Simulation summary

formula & symmetry & functional & remark & formation enthalpy [eV per atom] & experiment \\
\hline
NiRh₄Ti₃ & P4/mmm & PET-OMat-S (machine-learned potential) & - & -0.63 & - \\
Al₄BSb₅ & I4̄m2 & DFT (PBEsol) & - & 0.09 & - \\
L12 triiron aluminide & Pm3̄m & PET-OMat-S (machine-learned potential) & - & -0.20 & Fe3Al (Fm-3m): formation enthalpy = -78 kJ/mol (assessed experimental data) \\
SnCl₃Br & Pmn2₁ & vdW-DF-C09 & doubtful: it includes the strain energy of another functional's geometry & -1.03 & - \\
ScCuBe₂Te₄ & Aem2 & DFT (PBEsol) & - & -0.42 & - \\
Mg2AgAu3Cd10 & Cm & DFT (PBEsol) & - & -0.15 & - \\
Sn₂Pt₄LuLa₃ & Amm2 & DFT (PBEsol) & - & -1.08 & - \\
NaO₂Cl & Cmcm & DFT (LDA) & - & -1.07 & NaO2Cl (C2/c): formation enthalpy = -307 kJ/mol (298.15 K) \\
Hf2Nb2Si3 & C2/m & DFT (PBEsol) & - & -0.47 & - \\
Cu₃Ca₃As₂Sb & P6̄2m & LAK & doubtful: it includes the strain energy of another functional's geometry & -0.73 & - \\
Au₃RbS₂ & C2/m & DFT (PBEsol) & - & -0.28 & - \\
Au₂AgAsTe₄ & I4̄2m & SG4 & - & 0.10 & - \\
SnHgCuNaTe₄ & I4̄ & SevenNet-0 (machine-learned potential) & - & -0.32 & - \\
Sc9Al3N2 & P-3m1 & DFT (r2SCAN) & - & -0.92 & - \\
AlCo₄Hf₃ & R3̄m & LAK & doubtful: it includes the strain energy of another functional's geometry & -0.42 & - \\
InCa₂BaO₄F & I4/mcm & DFT (r2SCAN) & - & -2.91 & - \\